Task: estimate the PBEsol+D3(BJ) result for 4H-SiC (#186).
Answer: calculated minimum direct band gap 3.243 eV
In experiments on SiC (3C, F-43m), the smallest direct gap is 6.0 eV (298 K).

Task: estimate the DD-RSH-CAM result for ramsdellite TiO2 (under biaxial strain of +2.4% in the (100) plane, other dimensions fixed).
Answer: calculated minimum direct band gap 5.268 eV
When unstrained TiO2 (anatase, I41/amd) is measured, the smallest direct gap is 3.5 eV.

Task: estimate the HSE06 result for LiO (#136) (under biaxial strain of -3% in the (001) plane, other dimensions fixed).
Answer: calculated minimum direct band gap 5.999 eV
In the lab, unstrained LiO (P63/mmc) shows an optical gap of 3.0 eV (powder, 295 K, UV/Vis diffuse reflectance).

Q: What does HSE06+D3(BJ) give for BiSbAlS4Br (#8)?
A: The calculated minimum direct band gap is 2.197 eV.